When ZnGaAlS2O2 (space group C2) (-1% biaxial strain in the (001) plane) is calculated with HSE06, the volume per atom is 16.4 A^3/atom. We ran vdW-DF-cx on Cu4 Mg1 Nb1 (space group No. 216) and found that its electronic density of states near the Fermi level (within about 0.2 eV) is 0.819 states/eV per atom. We ran r²SCAN on Al1 Mg3 Y3 Zn2 (space group No. 189) and found that its ΔEf is -0.31 eV per atom. We ran HSE12s on ScRhFeCd (space group I-4m2) (remark: doubtful: it relaxed to a cell whose proportions differ from the given one's by over 8%) and found that its electronic density of states near the Fermi level (within about 0.4 eV) is 0.470 states/eV per atom, its spin polarization near the Fermi level is -22.91 % and its largest atomic spin magnetic moment is 3.422 μB. We ran DD-r2SCANH on orthorhombic YInO3 (-1.6% (010) biaxial strain) and found that its computed band gap Eg is 5.43 eV. In the lab, unstrained YInO3 (P63cm) shows a band gap of 3.8 eV (powder, diffuse reflectance edge). When GeSe2 (space group P3121) is calculated with HSE06, the ρ is 4.626 g cm⁻³, the mean nearest-neighbour (NN) spacing is 2.376 Å, the unit-cell edge length a is 6.215 Å, the lattice parameter c is 7.421 Å and the average of the 2 shortest interatomic distances from the Se site is 2.381 Å. As measured, GeSe2 (amorphous) has a density of 4.22 g/cm³. We ran HSE06 on zincblende BN (uniaxial [001] strain of -1.2%) and found that its computed band gap Eg is 5.54 eV. In experiments on unstrained BN (zincblende, F-43m), the band gap is 6.4 eV (300 K). When Co2 Fe1 Si1 (space group No. 225) (uniaxial [001] strain of -1.2%) is calculated with HSEsol, the minimum optical phonon frequency ω_min at the Γ point (imaginary modes negative) is 266.0 cm^-1. When O4 Sn1 Sr2 (space group No. 64) is calculated with GGA-PBEsol, the static relative permittivity is 22.7. We ran GGA-PBEsol on AgBiO2 (space group P21/m) and found that its volume per atom is 17.5 A^3/atom. When Tl2HSeBr (space group P21/m) (+2.4% biaxial strain in the (001) plane, other dimensions held) is calculated with M05-2X, the computed band gap Eg is 4.47 eV. When Cd2 Cs1 P2 Rb1 (space group No. 99) is calculated with r²SCAN, the electron band mass is 0.26 m0.